First-principles data

Compound  Space group  Case  expt.  Method  Remark  Result
Sc6In2N  Fm-3m  biaxially strained by +3% in the (111) plane, cell otherwise fixed  -  DFT-PBEsol  -  density of states within about 0.2 eV of the Fermi level 0.931 states/eV per atom; energy relative to the unstrained cell 20.68 meV/atom; mean in-plane stress, positive in tension 5.325 GPa
Al2PAs  R-3m  on the lattice of Ga2PAs  -  PET-OMat-S+D3(BJ) (machine-learned potential)  -  elastic constant C44 31.07 GPa; Poisson's ratio (Hill average) 0.289; longitudinal speed of sound in a polycrystal 6.460 km/s; transverse speed of sound in a polycrystal 3.517 km/s; elastic Debye temperature 417.9 K
MoP2  C2/m  -  -  DFT-PBEsol  -  formation energy -0.62 eV per atom
SnS2  R-3m  uniaxial strain ∥ [1-100]: -1.2%  -  HSE06+D3  -  volume 23.5 Å³ per atom
La2NiVO6  R-3  -  -  DFT-PBEsol  not the ground state  computed band gap 0.00 eV
defect chalcopyrite CdAl2Te4  I-4  -  -  DFT-PBEsol  -  volume 31.6 Å³ per atom
Li3NiO2  P4_2/mnm  -  -  DFT-PBEsol  -  density of states within about 0.4 eV of the Fermi level 0.445 states/eV per atom; spin polarisation near the Fermi level -95.95 %; largest spin moment on one atom 0.761 μB
BiGaSO6  P312  -  -  DFT-PBEsol  doubtful: two programs disagree under PBEsol  formation energy -1.34 eV per atom
Nb4Ta3Mo2  P-3m1  at 6 GPa  -  DFT-r2SCAN  -  lattice constant a 4.599 Å; lattice constant c 8.304 Å; density 12.08 g/cm³; mean distance to the nearest neighbour 2.743 Å; shortest distance from Nb to its first shell of neighbours 2.748 Å; longest distance from Nb to its first shell of neighbours 2.832 Å
CS14  R-3m  at 1.5 GPa  -  HSE06+D3  -  lowest optical phonon at the zone centre (negative if imaginary) 31.41 cm⁻¹
AlBN2  Pmm2  -  -  rev-vdW-DF2  -  computed band gap 2.67 eV
RaCaScPO6  F-43m  -  -  RS-DDH  -  computed band gap 5.77 eV
CsRbK2Ca4Sb4  I4mm  -  -  SCAN0  -  computed band gap 2.93 eV
rhombohedral YOCl  -  -  -  MS-B86bl  -  mean electron effective mass 1.25 electron masses
Mg2Y3Al  P-3m1  -  -  WC  -  formation energy -0.23 eV per atom
Cd2Hg3S3Se2  R-3m  in the Cd2Pb3S3Se2 lattice  -  DFT-HSE06  -  density of states within about 0.2 eV of the Fermi level 0.264 states/eV per atom
LaYAl2O6  P4/mmm  -  -  DFT-PBEsol  -  computed band gap 3.09 eV
cubic perovskite BaZrO3  -  under biaxial strain of -1% in the (110) plane  unstrained BaZrO3 (cubic perovskite, Pm-3m): highest zone-centre phonon = 516 cm⁻¹ (single crystal, infrared reflectivity with Kramers-Kronig analysis)  DFT-PBEsol  without LO-TO splitting  highest zone-center phonon frequency 534 cm⁻¹
Ta2Ir5RuGe4  I4/mmm  under biaxial strain of +1.6% in the (001) plane  -  DFT-r2SCAN  -  strain normal to the (001) plane -1.412 %
SrCaO4  C2  -  -  MACE-MPA-0 (machine-learned potential)  -  lowest optical phonon at the zone centre (negative if imaginary) 118.3 cm⁻¹
Sr3W2N6  I4/mmm  on the lattice of Ca3W2N6  -  DFT-r2SCAN  -  mean distance to the nearest neighbour 2.052 Å; mean distance from the Sr site to its first shell of neighbours 2.534 Å
Bi-IV  -  -  -  HSEsol  -  density of states within about 0.2 eV of the Fermi level 0.454 states/eV per atom
SrCd5Bi4  P-3m1  uniaxial strain ∥ [11-20]: +0.5%  -  DFT-r2SCAN  -  density of states within about 0.2 eV of the Fermi level 0.231 states/eV per atom; energy relative to the unstrained cell 0.047 meV/atom; uniaxial stress, positive in tension 0.159 GPa
Fe7Cr6  R-3m  -  -  DFT-r2SCAN  doubtful: it includes the strain energy of another functional's geometry  formation energy 0.46 eV per atom